Simulation summary

Ge3 O12 Sb4 (I-43d), (110) slab by DFT (r2SCAN) -> ionization energy 6.42 eV
Cu4CdZnGe2O8 (Pbcm), (010) surface by DFT (r2SCAN) -> ionization energy 4.93 eV
Li4NiHfO6 (C2), (10-1) surface, no spin by DFT (r2SCAN) -> ionization energy 5.43 eV
hexagonal perovskite BaNiO3, (10-10) slab, spin polarisation off by r2SCAN+rVV10 -> ionization energy 3.90 eV
Al2 N4 Si1 Zn1 (Pmn21), (110) slab by DFT (r2SCAN) -> ionization energy 5.61 eV
PoO2 (Fm-3m), (110) surface by r2SCAN+rVV10 -> ionization energy 5.13 eV
Cu3Ga7Al4(NH3)4Te2Se16 (C2), (100) surface by r2SCAN+rVV10 -> ionization energy 1.81 eV
Ga2 O4 Sn1 (Ama2), (100) slab by DFT (r2SCAN) -> ionization energy 6.67 eV
Al1 Cs1 Te2 (I-42d), (110) slab by r2SCAN+rVV10 -> ionization energy 5.16 eV
As3 B5 S3 (Cc), (010) slab by r2SCAN+rVV10 -> ionization energy 5.45 eV
Al1 La1 O4 Sr1 (I4mm), (110) slab by DFT (r2SCAN) -> ionization energy 5.60 eV
Si1 Te3 Y1 (R-3), (0001) slab by r2SCAN+D4 -> ionization energy 5.95 eV
anosovite-type Ta3N5, (110) slab by r2SCAN+rVV10 -> ionization energy 5.73 eV; vs expt.: Ta3N5 (orthorhombic, Cmcm): ionisation energy = 6.2 eV (nanostructure, UPS)
Bi1 O6 Ru2 (P-31m), (0001) slab by DFT (r2SCAN) -> ionization energy 4.26 eV
Bi1 In2 P1 (I-42d), (110) slab by r2SCAN+rVV10 -> ionization energy 4.79 eV
ZrMo2O8 (C2/c), (110) surface by DFT (r2SCAN) -> ionization energy 9.21 eV
Ba2 O4 Ti1 (I4/mmm), (001) slab by DFT (r2SCAN) -> ionization energy 3.37 eV
Ni6 O9 V2 (P-31c), (2-1-14) slab by DFT (r2SCAN) -> ionization energy 3.63 eV
O5 Si1 Tl2 (Pnnm), (101) slab by DFT (r2SCAN) -> ionization energy 7.16 eV
Hg4 O25 Ta4 Ti6 (P2/c), (100) slab by r2SCAN+U -> ionization energy 6.47 eV
K1 La1 O2 (R-3m), (0001) slab by DFT (r2SCAN) -> ionization energy 1.82 eV
Ge6 Sb1 Sc3 Te12 (P-1), (10-1) slab by r2SCAN+rVV10 -> ionization energy 4.91 eV
ordered In0.5Al0.5P (Pna21), (120) slab by r2SCAN+rVV10 -> ionization energy 5.68 eV
CuZn26O27 (I4/mmm), (110) surface by DFT (r2SCAN) -> ionization energy 4.97 eV
ordered Sn0.8Ge0.2O (P4/n), (001) slab by DFT (r2SCAN) -> ionization energy 4.56 eV
Si1 Te2 (I-43m), (110) slab by DFT (r2SCAN) -> ionization energy 5.53 eV
B3 Be1 Ga1 O7 (P21/m), (010) slab by DFT (r2SCAN) -> ionization energy 7.72 eV
Hg2 Mg1 S1 Se2 (Cmc21), (100) slab by r2SCAN+rVV10 -> ionization energy 6.18 eV
orthorhombic CaHfO3, (001) slab by r2SCAN+rVV10 -> ionization energy 6.17 eV
Ga1 O5 Sc1 Zn2 (P63/mmc), (10-10) slab by DFT (r2SCAN) -> ionization energy 6.20 eV
B2 Cu3 O6 (P-1), (100) slab by r2SCAN+U+rVV10 -> ionization energy 6.16 eV
Cl1 O4 Sc1 W1 (P4/nmm), (001) slab by DFT (r2SCAN) -> ionization energy 8.57 eV